Calculated properties

With DFT (PBE), we obtain for tetragonal KLiZnS2(100) surface in I-4m2 (t_film = 5.9 Å) a theoretical smallest valence-to-conduction band gap at the same k-point of 1.466 eV.
In experiments on MoO3 (orthorhombic alpha-MoO3, Pnma), the smallest direct gap is 3.2 eV (nanostructure, diffuse reflectance spectroscopy). Calculations on alpha-MoO3 in Pnma with DFT (r2SCAN) yield a theoretical smallest valence-to-conduction band gap at the same k-point of 2.939 eV.
With HSE06@PBE, we obtain for hexagonal Na3LiS4(11-20) surface in P-6m2 (t_film = 10.8 Å) a theoretical smallest valence-to-conduction band gap at the same k-point of 2.245 eV.
In experiments on HfO2 (monoclinic, P21/c), the smallest direct gap is 5.61 eV (powder, 300 K, diffuse reflectance). Calculations on tetragonal HfO2 with DFT (PBE) yield a theoretical smallest valence-to-conduction band gap at the same k-point of 4.951 eV.
As measured, bulk Nb2O5 (orthorhombic, Pbam) has a band gap of 3.5 eV. With HSE06@PBE, we obtain for R-Nb2O5(100) surface (t_film = 12.9 Å) a theoretical smallest valence-to-conduction band gap at the same k-point of 4.348 eV.
Experiment gives bulk ZnS (2H, P63mc) a band gap of 3.91 eV (2 K, gap at Gamma). Calculations on wurtzite ZnS(10-10) surface (t_film = 13.3 Å) with DFT (LDA) yield a theoretical smallest valence-to-conduction band gap at the same k-point of 2.005 eV.
Experimentally, bulk SiP2 (Pbam) has an optical gap of 1.89 eV (300 K, optical absorption). With rev-vdW-DF2, we obtain for an atomically thin sheet of orthorhombic SiP2 in Pbam (3-layer-thick film) a theoretical smallest valence-to-conduction band gap at the same k-point of 0.888 eV.
Measurements on bulk CdCl2 (R-3m) find a band gap of 6.4 eV (single crystal, near-normal-incidence reflectance). Calculations on an atomically thin sheet of rhombohedral CdCl2 in R-3m (2-layer-thick film) with HSE06@PBE yield a theoretical smallest valence-to-conduction band gap at the same k-point of 5.111 eV.